1. Li2EuSiO4 (space group P3121): DFT-r2SCAN largest atomic magnetic moment 6.77 Bohr magnetons, μ0M 0.91 T, min(E_non-FM) − EFM 1 meV per magnetic atom
2. sodium chromium selenide NaCrSe2 (space group R-3m): DFT-PBE largest atomic magnetic moment 2.88 Bohr magnetons, μ0M 0.41 T, min(E_non-FM) − EFM 0.0 meV per magnetic atom; vs measured: ordered moment 2.36 μB (for Cr, powder neutron diffraction), saturation moment per atom 0.75 μB (single crystal, in a saturating field, 2 K, SQUID magnetometry)
3. potassium cobalt selenide KCo2Se2 (space group I4/mmm): r²SCAN+rVV10 (remark: the magnetic order is undecided) largest atomic magnetic moment 2.21 Bohr magnetons, μ0M 0.00 T, spin polarization ratio at the Fermi energy (absolute value) 0.0 %, min(E_non-FM) − EFM -2 meV per magnetic atom; vs measured: ordered moment 0.6 μB (for Co, powder neutron diffraction)
4. lanthanum aluminum niobium oxide La2AlNbO6 (space group P-1): DFT-r2SCAN largest atomic magnetic moment 0.79 Bohr magnetons, μ0M 0.00 T